DFT results

ordered Ga0.6Al0.4Sb [I-4m2]
functional: PBE+D3(BJ)
calculated smallest direct gap: 0.319 eV
observed: Ga0.6Al0.4Sb (alloy, F-43m): band gap 1.16 eV (300 K, cast ingot, p-type 8.6e17 to 2.8e18 cm-3, optical)

Ga3Te2Se, sheet
functional: GGA-PBEsol
ionization energy: 5.13 eV

CdCu3O4 [P3m1], neutral O monovacancy (site 3 of 4), 32-atom cell, μ_i = μ_i(pure element)
functional: GGA-PBE
formation energy: 0.92 eV

ordered GaP0.2As0.8 [Cm], substitutional Hg on the Ga site (site 3 of 5), site fraction 1/15
functional: r²SCAN
substitution energy: 1.87 eV

NbSn2 [Fddd], Sb substituting for Sn (site 2 of 2), 12.5% Sb
functional: r²SCAN
density of states within about 0.4 eV of the Fermi level: 0.451 states/eV per atom

IrNiCuAl3(110) slab [P4mm], 4.2 Å slab
functional: GGA-PBE
work function: 4.76 eV

NaBaP [P-62m]
functional: r²SCAN
volume: 28.5 Å³ per atom
observed: volume 28.37 Å³/atom (diffraction)

breithauptite (NiSb) [P63/mmc], (11-20)-oriented surface, 3.9 Å slab
functional: GGA-PBEsol
work function: 4.34 eV

AlInGa2Zn2O8 [C2/m]
functional: GGA-PBE
calculated band gap: 2.05 eV

ZrTiSeS5 [Pm], sheet, 2 layers
functional: PBE+D3(BJ)
remark: doubtful
ionization energy: 5.74 eV

In2GaAl2As5(11-20) slab [R3m], 6.2 Å slab
functional: GGA-PBEsol
mean distance to the nearest neighbour: 2.483 Å
distance between the film's outermost nuclei: 4.850 Å
shortest distance between two atoms: 2.426 Å

ordered Ga0.25Al0.75Sb(11-20) slab [R3m], 8.7 Å slab
functional: r2SCAN+D3(BJ)
remark: doubtful: it includes the strain energy of another functional's geometry
surface energy: 0.74 J/m²

Na3AlGeSe(010) slab [Ima2], 20.6 Å slab
functional: PET-OMat-S (machine-learned potential)
surface energy: 0.23 J/m²

Ta2W2Mo3 [C2/m]
functional: GGA-PBEsol
volume: 16.0 Å³ per atom

ScAlN2 [P4/mmm], (110) surface, 4.3 Å film
functional: SCAN
remark: doubtful: it includes the strain energy of another functional's geometry
surface energy: 1.25 J/m²

Cd2Hg4S3Te3 [P3m1], substitutional Se on the S site (next to 3 Cd and 1 Hg), site fraction 1/9
functional: PBE+D3(BJ)
remark: doubtful: it includes the strain energy of another functional's geometry
substitution energy: 0.10 eV

In3Al3Sb2PAs3 [P31m]
functional: HSE
remark: doubtful: it includes the strain energy of another functional's geometry
energy of mixing from InAlPAs and InAlSbAs in the P3m1 structure: -8.608 meV/atom

2H-WTe2 [P63/mmc]
functional: rev-vdW-DF2
lattice constant a: 3.536 Å
lattice constant c: 14.11 Å
density: 9.542 g/cm³
mean distance to the nearest neighbour: 2.737 Å
mean spacing of the layers: 7.056 Å
observed: WTe2 (orthorhombic, Pmn21): density 9.49 g/cm³

TiMn2Sn(100) slab [Ama2], 8.8 Å slab
functional: MACE-MPA-0 (machine-learned potential)
surface energy: 1.27 J/m²

Zr2Ti3Nb [P-6m2]
functional: LAK
density of states within about 0.4 eV of the Fermi level: 1.047 states/eV per atom

Ge2SiN4 [Pm], neutral N monovacancy (site 8 of 8), 42-atom cell, μ_i = μ_i(pure element)
functional: r²SCAN
formation energy: 4.86 eV

ScHf3Al12 [P4mm], Ga substituting for Al (site 7 of 8), 1 in 24
functional: GGA-PBE
lattice constant a: 4.006 Å
lattice constant c: 17.22 Å
mean distance from the doped site to its 12 nearest neighbours: 2.936 Å
change in volume per atom: -0.047 %

Sc3AlIn2N6 [C2/m]
functional: LDA
remark: doubtful
electron effective mass: 0.28 electron masses

K3B2Ta2NbO12 [Amm2]
functional: r²SCAN
density: 4.959 g/cm³
mean distance to the nearest neighbour: 1.841 Å
lattice constant a: 3.906 Å
lattice constant b: 15.28 Å
lattice constant c: 8.818 Å
mean distance from Ta to its 6 nearest neighbours: 1.978 Å

SiGeO4 [Cmmm], (100) surface, 6.1 Å film
functional: GGA-PBE
electron affinity: 5.22 eV

RhPtAl2(110) slab [P4/mmm], 4.4 Å slab
functional: PET-OMAD-S (machine-learned potential)
surface energy: 1.46 J/m²

scheelite-type ZrSiO4(001) slab, 10.5 Å slab
functional: GGA-PBEsol
surface energy: 1.09 J/m²

Hf2ZrS6 [C2/m], isolated sheet, thickness of 2 layers
functional: HSE06@PBE
calculated band gap: 2.00 eV

NiSnAs2 [R3m]
functional: PET-OMat-S (machine-learned potential)
bulk modulus: 66 GPa

Zn2HfSnO6 [R3], substitutional In on the Zn site (site 2 of 2), site fraction 1/8
functional: LDA
calculated widest gap near the Fermi level: 2.430 eV
calculated gap between filled and empty levels: 0.000 eV

CaPbTe2, (11-20)-oriented slab, film thickness ~9 Å, {110}-oriented with respect to the parent cubic axes
functional: GGA-PBE
electron affinity: 3.24 eV

Nb2W [Fmmm]
functional: PET-MAD-S 1.6 (machine-learned potential)
volume: 17.4 Å³ per atom